monoclinic Ga<sub>2</sub>InBAs<sub>4</sub> (Pm, #6); HISS; volume 21 Å³/atom
orthorhombic GaBiO<sub>3</sub> (Pcca, #54), +1.2% uniaxial strain along [001]; r2SCAN+D4; volume 14 Å³/atom
tetragonal AlGa<sub>2</sub>Ba<sub>2</sub>Si (P-4m2, #115); HISS; volume 28 Å³/atom
BaZnAg3 (I4mm); HISS; volume 25 Å³/atom
monoclinic NbYSe<sub>4</sub> (C2/c, #15), -2% biaxial strain in the (010) plane; hybrid DFT (HSE06); volume 24 Å³/atom
K2GaYO4 (P2/m); DFT-PBEsol; volume 14 Å³/atom
hexagonal Sb<sub>2</sub>Te (P-3m1, #164); DFT (LDA); volume 30 Å³/atom
monoclinic Au<sub>5</sub>Ta (C2/m, #12), -1.5% biaxial strain in the (001) plane; DFT (r2SCAN); volume 18 Å³/atom
rhombohedral Hf<sub>2</sub>PS<sub>2</sub> (R-3m, #166); DFT (LDA); volume 19 Å³/atom
cubic HgNaCs<sub>2</sub>F<sub>6</sub> (Fm-3m, #225), at 4 GPa; vdW-DF-C09; volume 16 Å³/atom
triclinic Bi<sub>2</sub>Zn<sub>2</sub>MgCaN<sub>6</sub> (P1, #1); PET-OMAD-S (machine-learned potential); volume 15 Å³/atom
rhombohedral PbAg<sub>2</sub>GeCl<sub>6</sub> (R3, #146); r2SCAN+rVV10+SOC; volume 26 Å³/atom
trigonal Sn<sub>3</sub>S<sub>2</sub>Se<sub>4</sub> (P3m1, #156); rVV10; volume 26 Å³/atom
rhombohedral ordered PbGe<sub>0.5</sub>Sn<sub>0.5</sub> (R-3m, #166); BEEF-vdW; volume 38 Å³/atom
trigonal SrH<sub>2</sub>S<sub>2</sub> (P-3m1, #164); r2SCAN+D4; volume 22 Å³/atom
monoclinic Ni<sub>2</sub>FeTe<sub>4</sub> (C2/m, #12); PET-OMat-S (machine-learned potential); volume 20 Å³/atom
rhombohedral BaSbO<sub>3</sub> (R-3, #148); HISS+SOC; volume 15 Å³/atom
tetragonal PtSr<sub>2</sub>Se (P4/mmm, #123); DFT (r2SCAN); volume 30 Å³/atom
tetragonal Ru<sub>4</sub>Ca<sub>2</sub>Sr<sub>2</sub>SiGe<sub>3</sub> (I4mm, #107), +2.4% biaxial strain in the (001) plane; DFT (r2SCAN); volume 22 Å³/atom
Zr3CuAu5Al3 (Imm2); HSEsol+SOC; volume 17 Å³/atom
triclinic In<sub>2</sub>Si<sub>4</sub>O<sub>11</sub> (P-1, #2); rVV10; volume 15 Å³/atom
CaPtSi3 (I4mm); SevenNet-0 (machine-learned potential); volume 18 Å³/atom
cubic PtZn (Pm-3m, #221); DFT (LDA); volume 14 Å³/atom; vs experimental value: PtZn (P4/mmm): volume 14.40 Å³/atom (diffraction)
Ti2TaNbCu8 (C2/m), +1% biaxial strain in the (010) plane; DFT-PBEsol; volume 13 Å³/atom
tetragonal CuRuTa (I4mm, #107); r2SCAN+SOC; volume 14 Å³/atom
tetragonal AuV (P4/nmm, #129); MACE-MPA-0 (machine-learned potential); volume 15 Å³/atom
trigonal Al<sub>5</sub>GaPAs<sub>5</sub> (P3m1, #156); HSEsol; volume 22 Å³/atom
scheelite-type VYO<sub>4</sub>, -1% uniaxial strain along [001]; DFT (LDA); volume 11 Å³/atom; vs experimental value: unstrained VYO4 (I41/amd): volume 13.28 Å³/atom (diffraction)
cubic RhRuZrZn (F-43m, #216); rSCAN; volume 15 Å³/atom
hexagonal Al<sub>3</sub>PtMg<sub>3</sub>Ge<sub>2</sub> (P-62m, #189); DFT (r2SCAN); volume 18 Å³/atom
1T-SnSe2 (P-3m1); r2SCAN+D3(BJ); volume 26 Å³/atom; vs experimental value: volume 25.64 Å³/atom (diffraction)
Ti2W2Co2CuPt (Fmmm); vdW-DF3-opt2; volume 14 Å³/atom